| formula | symmetry | system | theory | remark | result | experiment |
|---|---|---|---|---|---|---|
| ZrSrSb₂ | #166 | - | MS2 | doubtful: it includes the strain energy of another functional's geometry | heat of formation -0.85 eV/atom | - |
| CoFeAs | #189 | - | rSCAN | - | density of states N(E) averaged over approximately E_F ± 0.2 eV 0.579 states/eV per atom; DOS spin polarization near E_F -28.94 %; largest on-site spin moment 2.782 Bohr magnetons | - |
| Cu₃FeC₆N₆ | #162 | - | mBEEF | - | calculated band gap 0.00 eV | - |
| TiSnBr₆ | #12 | - | DSH | - | calculated minimum vertical band gap 1.921 eV | - |
| Al₄Co₅Ti | #123 | +1% uniaxial strain along [110] | DFT (PBEsol) | - | density of states N(E) averaged over approximately E_F ± 0.2 eV 0.541 states/eV per atom; DOS spin polarization near E_F 9.77 %; largest on-site spin moment 0.245 Bohr magnetons; strain energy 0.901 meV/atom; applied uniaxial stress (σ > 0 for tension) 2.958 GPa | - |
| Hg₃Cd₂S₂Te₃ | #8 | - | r2SCAN meta-GGA | - | calculated density 6.772 g/cm³; mean nearest-neighbour distance 2.673 Å; lattice parameter along the a axis 23.21 Å; length of lattice vector b 4.461 Å; c-axis lattice parameter 6.259 Å; lattice angle β of the conventional cell 105.5 deg | - |
| CrNb₂HfC₄ | #12 | - | DFT (PBEsol) | - | net magnetization 0.22 μB/atom | - |
| NiRh₃ | #194 | at 8 GPa | DFT (PBEsol) | - | calculated band gap 0.00 eV | - |
| iron monoboride | #187 | +0.75% uniaxial strain along [1-100] | r2SCAN meta-GGA | - | atomic volume 8.1 A^3/atom | unstrained FeB (Pnma): volume 8.23 Å³/atom (300 K, diffraction) |
| Hg₄Au | #139 | - | HSE12s | - | density of states N(E) averaged over approximately E_F ± 0.2 eV 0.350 states/eV per atom | - |
| Ta3W6Mo2 | C2/m | - | HSE06 hybrid DFT | - | heat of formation -0.09 eV/atom | - |
| TaMo₃C₂N₂ | #166 | on the lattice of Zr3TaC2N2 | r2SCAN meta-GGA | - | density of states N(E) averaged over approximately E_F ± 0.2 eV 0.772 states/eV per atom | - |
| SnBePSb | #9 | - | PBE0 | - | calculated band gap 1.28 eV | - |
| Ni₄CoFe₂ | #44 | - | DFT (PBEsol) | - | atomic volume 10.6 A^3/atom | - |
| NiCoRu₃Si₅ | #99 | at 8 GPa | DFT (PBEsol) | - | lattice parameter along the a axis 2.867 Å; c-axis lattice parameter 13.80 Å; calculated density 8.217 g/cm³; mean nearest-neighbour distance 2.433 Å; Si-site bond distance averaged over the first neighbor shell 2.591 Å | - |
| SnCdPbTe₃ | #44 | - | MVS | - | density of states N(E) averaged over approximately E_F ± 0.2 eV 0.044 states/eV per atom | - |
| C₁₀H₁₈Br₂Sb₄Te₂Sn | #2 | - | rVV10 | - | average electron effective mass 0.71 mₑ | - |
| Sn₂AgAuCu | #156 | - | PET-OMat-S (machine-learned potential) | - | atomic volume 21.0 A^3/atom | - |
| CI₂Se₄ | #33 | - | DFT-LDA | doubtful: it relaxed to a cell whose proportions differ from the given one's by over 8% | calculated minimum vertical band gap 1.252 eV | - |
| lead diiodide | - | 2D slab, -1% biaxial strain in its plane | DFT (PBEsol) | - | calculated minimum vertical band gap 2.845 eV | - |
| Li₂TeCl₆ | #162 | P-31m order with 33% unlike pairs | DFT-LDA | - | relative energy taking the P-31m atomic ordering with 67% unlike-species pairs as zero 324.4 meV/atom | - |
| chalcopyrite beryllium silicon nitride | #122 | - | PET-OMAD-S (machine-learned potential) | - | atomic volume 8.3 A^3/atom | BeSiN2 (Pna21): volume 8.36 Å³/atom (diffraction) |
| scandium monoantimonide | #198 | - | PBEsol+SOC | doubtful: it includes the strain energy of another functional's geometry | heat of formation -0.84 eV/atom | ScSb (Fm-3m): formation enthalpy -224 kJ/mol (298 K, direct synthesis calorimetry) |
| C₁₄H₁₀Br₂ | #14 | at 0.5 GPa | DD-RSH-CAM | - | calculated band gap 6.11 eV | - |